Calculations on Y₃Ru₂In in P4/mmm with PET-OMat-S (machine-learned potential) yield an elastic constant C44 of 35.51 GPa, a Poisson's ratio (Voigt–Reuss–Hill average) of 0.299, a polycrystalline longitudinal sound velocity of 4.288 km/s, an isotropic aggregate VS of 2.296 km/s and a Debye temperature derived from elastic moduli of 271.7 K.
With SevenNet-l3i5 (machine-learned potential), we obtain for CaAs₂ in P2₁/m a maximum zone-centre phonon frequency ω_max of the modelled cell of 223.9 cm^-1.
With r²SCAN, we obtain for Mg₂Zn₂S₃Te in Amm2 (uniaxial [010] strain of -2.4%) a cell volume per atom of 23.2 A^3/atom.
Calculations on Zr2N in R-3m with PET-OMAD-S (machine-learned potential) (remark: without LO-TO splitting) yield a maximum zone-center phonon frequency (no LO-TO splitting) of 541 cm^-1.
Calculations on Co₂Ni₃Ag in P4/mmm (biaxial ε∥ = -1.5%, (001) plane) with EAM (force field) (remark: without LO-TO splitting) yield a maximum zone-center phonon frequency (no LO-TO splitting) of 299 cm^-1.
With PET-OMAD-S (machine-learned potential), we obtain for BaCdPb in P6₃/mmc (remark: doubtful: it relaxed to a cell whose proportions differ from the given one's by over 8%) a ΔEf of -0.45 eV per atom.
With HSE06, we obtain for HfTiPd₂W₂ in Imm2 a cell volume per atom of 17.0 A^3/atom.
Calculations on Cu₂HgPbS₄ in I4̄2m with PET-OMAD-S (machine-learned potential) yield a bulk modulus B of 65 GPa.
Calculations on chalcopyrite ZnSiAs₂ in I4̄2d with vdW-DF-cx yield a cell volume per atom of 22.2 A^3/atom.
Calculations on MgSeO4 in Pmn21 with r²SCAN yield an average electron effective mass of 0.51 mₑ.
Calculations on Cd3SeTe2 in P-3m1 with HSE06 yield a cell volume per atom of 26.3 A^3/atom.
Calculations on YCu₂Sn in Fm3̄m with r²SCAN (remark: doubtful) yield a Fermi velocity averaged over the Fermi surface of 9.485 10⁵ m/s.
With HSE06, we obtain for MnGaGe in P4/nmm (-1.6% uniaxial strain along [100]) a density of states within about 0.2 eV of the Fermi energy of 0.216 states/eV per atom, a near-EF spin polarization of 2.36 % and a maximum atom-resolved spin moment of 3.996 μB. In experiments on unstrained MnGaGe (Cu2Sb type, P4/nmm), the ordered moment is 1.66 μB (for Mn, M(I) site).
With PBEsol, we obtain for MgMoN₂ in P6₃/mmc (biaxial ε∥ = +1%, (0001) plane) a unit-cell parameter a of 2.926 Å, a c-axis length of 10.47 Å, a crystallographic density Dx of 6.344 g/cc, a mean nearest-neighbor separation of 2.127 Å, a shortest N–neighbor distance in the first coordination shell of 2.116 Å and a first-shell N bond distance (max.) of 2.158 Å. When unstrained MgMoN2 (P63/mmc) is measured, a = 2.911, c = 10.55 Å (powder XRD).
With r2SCAN+D3(BJ), we obtain for Mg₂In₂S₃Te₂ in P3̄m1 a cell volume per atom of 26.0 A^3/atom.
With r2SCAN+D3(BJ)-ATM, we obtain for CsRbAuP in P2₁/m a cell volume per atom of 32.5 A^3/atom.
With PBEsol+D3(BJ), we obtain for w-BN in P63mc (+1% biaxial strain in the (11-20) plane) a calculated smallest direct gap of 8.072 eV. Experiment gives BN (hexagonal layered, P63/mmc) a smallest direct gap of 6.36 eV (film, 300 K, photocurrent excitation spectroscopy).
Calculations on FeSi in R3̄m with WC yield a density of states within about 0.4 eV of the Fermi energy of 0.513 states/eV per atom.
Calculations on In₆P₄SbAs in Cm (biaxial ε∥ = -1.5%, (010) plane) with PBEsol (remark: without LO-TO splitting) yield a maximum zone-center phonon frequency (no LO-TO splitting) of 327 cm^-1.
With rev-vdW-DF2, we obtain for ZrPt₃S₈ in P3̄m1 (remark: doubtful: it includes the strain energy of another functional's geometry) a ΔEf of -0.71 eV per atom.
Calculations on AgAlSnS₄ in I4̄ (under biaxial strain of +1.6% in the (001) plane, other dimensions fixed) with PBEsol yield a calculated band gap of 1.49 eV.
With r²SCAN, we obtain for AgCuZnSiSe₄ in I4̄ a ΔEf of -0.45 eV per atom.
Calculations on AuPt in P6̄m2 with r²SCAN yield a density of states within about 0.2 eV of the Fermi energy of 1.216 states/eV per atom and a Fermi velocity averaged over the Fermi surface of 3.202 10⁵ m/s.
With r²SCAN, we obtain for Al₂TaC₃ in P3̄m1 a wavenumber of the lowest-lying optical phonon at the Brillouin zone centre (negative if imaginary) of 26.71 cm^-1.